- anatase hafnium oxide [I4₁/amd]: DFT (PBE) average volume per atom 14.0 A^3/atom [measured: HfO2 (P21/c): volume 11.53 Å³/atom (diffraction)]
- Mo₂WS₆ [Cm]: SevenNet-l3i5+D3(BJ) (machine-learned potential) average volume per atom 17.3 A^3/atom
- Sr2TiNbO6 [P4/mmm]: DFT (PBEsol) average volume per atom 12.4 A^3/atom
- Sr-åkermanite (Sr2MgSi2O7) [P-421m]: SevenNet-l3i5 (machine-learned potential) average volume per atom 14.3 A^3/atom [measured: volume 13.81 Å³/atom (293 K, diffraction)]
- MoTa₄S₁₀ [Cm]: PBE+D3(BJ) average volume per atom 18.4 A^3/atom
- L10 CuNi: DFT (LDA) average volume per atom 10.4 A^3/atom
- RuZrSrBaO₆ [Cm]: MACE-MPA-0 (machine-learned potential) average volume per atom 14.0 A^3/atom
- GaIn₂As₃ [Imm2]: MACE-MPA-0 (machine-learned potential) average volume per atom 27.7 A^3/atom